DFT results

Within DFT (r2SCAN), IrCoTa2Ge2 [Pmc2_1] (-1.2% biaxial strain parallel to (100)) is found to have an average volume per atom of 14.5 Å³/atom. Within PET-OMat-S+D3(BJ) (machine-learned potential), Zr3HfS3Se5 [Cm] is found to have an average volume per atom of 23.5 Å³/atom. Ti2Au2AlGa [P-4m2] was studied in HSEsol+SOC, where its average volume per atom equals 17.9 Å³/atom. Within PET-MAD-S 1.6+D3(BJ) (machine-learned potential), C4H8N3O4As [P1] (at p = 0.5 GPa) is found to have an average volume per atom of 9.4 Å³/atom. C14H8S2 [P21/c] (at 8 GPa) was studied in MACE-MPA-0+D3(BJ) (machine-learned potential), where its average volume per atom equals 8.6 Å³/atom. Within DFT (PBEsol), ZnPb2SSe2 [I4mm] is found to have an average volume per atom of 24.6 Å³/atom. Within CHGNet 0.3.0+D3(BJ) (machine-learned potential), C4H21NO6 [P2_1/m] is found to have an average volume per atom of 7.8 Å³/atom. As measured, it has a volume of 8.33 Å³/atom (150 K, diffraction). Within PET-OMat-S (machine-learned potential), Cr5Ta4Ti [P4/mmm] is found to have an average volume per atom of 14.8 Å³/atom. Within PET-OMat-S (machine-learned potential), ZnSc6S2 [P-6] is found to have an average volume per atom of 19.1 Å³/atom. InB2NAsP [Pm] was studied in SevenNet-0 (machine-learned potential), where its average volume per atom equals 14.1 Å³/atom. Within DFT (r2SCAN), CdCu2GeS2Te2 [P1] is found to have an average volume per atom of 24.0 Å³/atom. Zn3Cd2MgTe6 [Pmm2] was studied in DFT (PBEsol), where its average volume per atom equals 30.8 Å³/atom. Within MACE-MPA-0 (machine-learned potential), Cr3Ir [Pm-3n] is found to have an average volume per atom of 12.5 Å³/atom. When Cr3Ir (Pm-3n) is measured, the volume is 12.85 Å³/atom (diffraction). Within MACE-MPA-0 (machine-learned potential), InCo2Mn [Fm-3m] is found to have an average volume per atom of 13.7 Å³/atom. Within DFT (r2SCAN), GaAuNa2F6 [C2/m] (+0.5% biaxial strain parallel to (100)) is found to have an average volume per atom of 14.1 Å³/atom. Within GAM, PuSi [F-43m] (remark: not the ground state) is found to have an average volume per atom of 36.4 Å³/atom. Experimentally, PuSi (Pnma) has a volume of 21.85 Å³/atom (diffraction).